Simulation summary

Crystal & Symmetry & System & lab value & Theory & Remark & Result \\
\hline
Pt$_3$Ag$_2$Cu$_2$ & I4mm & - & - & SevenNet-0 (machine-learned potential) & without LO-TO splitting & highest phonon wavenumber at q = 0 (without LO–TO splitting) 228 cm-1 \\
ErTi2Ga4 & I4/mmm & +1.5% biaxial strain in the (001) plane & - & PBEsol & doubtful & density of states within about 0.2 eV of the Fermi energy 2.093 states/eV per atom; spin polarisation near the Fermi level -60.25 %; strain energy per atom 29.24 meV per atom \\
RhTeCl & C2/m & +3.6% shear strain between [001] and [010] & unstrained RhTeCl (C2/m): band gap = 0.7 eV (295 K, transmission EELS excitation onset) & PBEsol+DMFT & - & calculated bandgap 0.90 eV \\
FeRh$_7$ & I4/mmm & - & - & PET-OMat-S (machine-learned potential) & - & compression modulus 199 GPa \\
LiMgSc$_8$Au$_2$Zn$_4$ & P2/m & - & - & PET-OMat-S (machine-learned potential) & - & formation energy per atom -0.39 eV atom⁻¹ \\
AuAlTe2 & I-42d & - & - & LDA & - & average electron effective mass 0.05 m_e \\
ZrClI$_3$ & P6$_3$mc & - & - & HSE06+D3 & doubtful: two programs disagree under rev-vdW-DF2 & average volume per atom 49.4 Å3/atom \\
YLuH2O2S2 & Pm & -1.2% biaxial strain in the (001) plane & - & r2SCAN & - & calculated minimum vertical band gap 3.584 eV \\
Gd$_3$Sn$_7$ & Cmmm & - & volume = 25.91 Å³/atom (diffraction) & r2SCAN & - & average volume per atom 26.4 Å3/atom \\
TiTaFeCo & F-43m & -1% biaxial strain in the (001) plane & - & HSE06 & doubtful & density of states within about 0.2 eV of the Fermi energy 0.291 states/eV per atom; spin polarisation near the Fermi level 51.93 %; largest atomic spin magnetic moment 1.843 Bohr magnetons \\
Fe$_2$Sb$_3$ & R$\bar{3}$c & +0.75% biaxial strain in the (0001) plane & - & PBEsol+DMFT & - & largest local d moment surviving at long times in the paramagnet 0.459 Bohr magnetons; largest unscreened (instantaneous) d-shell local moment 1.756 Bohr magnetons; quasiparticle mass renormalization 1.528 \\
La4Al3In & C2/m & - & - & PET-OMAD-S (machine-learned potential) & - & arithmetic mean of the Voigt and Reuss shear moduli 33.24 GPa; Hill Young's modulus E$_H$ 82.82 GPa; Poisson's ratio (Voigt–Reuss–Hill average) 0.246; polycrystalline longitudinal sound velocity 4.063 km/s; transverse wave speed c$_T$ in a polycrystalline solid 2.359 km/s; Debye temperature Θ$_D$ from the average sound velocity 262.7 K \\
Mn$_2$Fe$_3$Pt$_2$Ni & Pmm2 & at 9 GPa & - & PBEsol & not the ground state; doubtful: it relaxed to a cell whose proportions differ from the given one's by over 8% & calculated bandgap 0.00 eV \\
BaSrH2Br4 & P1 & P1 order with 67% unlike pairs & - & PET-OMat-S (machine-learned potential) & - & average volume per atom 29.6 Å3/atom \\
InSiGe$_2$C$_3$N & Pm & - & - & PBEsol & - & formation energy per atom 0.18 eV atom⁻¹ \\
Ti$_4$Mn$_3$Fe & I4/mmm & +0.8% uniaxial strain along [001] & - & r2SCAN & - & density of states within about 0.4 eV of the Fermi energy 1.092 states/eV per atom; strain energy per atom 0.743 meV per atom; σ$_{uniaxial}$ (tensile > 0) 2.390 GPa \\
NbWB2 & Amm2 & - & - & vdW-DF-cx & - & density of states within about 0.2 eV of the Fermi energy 0.369 states/eV per atom; mean Fermi speed 5.932 10⁵ m/s \\
W$_4$Ru$_2$CoCu & Amm2 & - & - & rev-vdW-DF2 & - & density of states within about 0.2 eV of the Fermi energy 0.725 states/eV per atom \\
C$_6$H$_{12}$Bi$_2$O$_8$ & P$\bar{1}$ & - & - & MACE-MPA-0+D3(BJ) (machine-learned potential) & doubtful: it relaxed to a cell whose proportions differ from the given one's by over 8% & frequency of the lowest Γ-point optical mode (negative values denote imaginary frequencies) 23.68 cm-1 \\
AgPd$_2$Zn & Fm$\bar{3}$m & started as Fm-3m & - & PET-MAD-S 1.6 (machine-learned potential) & - & arithmetic mean of the Voigt and Reuss shear moduli 25.13 GPa; Hill Young's modulus E$_H$ 70.81 GPa; single-crystal elastic constant C11 138.2 GPa; single-crystal elastic constant C12 125.4 GPa; single-crystal elastic constant C44 56.63 GPa; Poisson's ratio (Voigt–Reuss–Hill average) 0.409 \\
C6I2N4S2 & P21/c & at 6 GPa & - & r2SCAN+D3(BJ) & - & average volume per atom 14.2 Å3/atom \\
MgNb2Pt4Zn & R-3m & - & - & MS-PBEl & - & density of states within about 0.2 eV of the Fermi energy 0.653 states/eV per atom \\
Ca$_2$RuCuO$_6$ & R3 & - & - & PBEsol & - & formation energy per atom -1.78 eV atom⁻¹ \\
SrBi2SnO6 & R3 & -1.6% biaxial strain in the (10-10) plane & - & LDA & doubtful: the cells may differ in a second way, such as a distortion that only some of them made, so their differences needn't come from the stated change & calculated bandgap 2.86 eV \\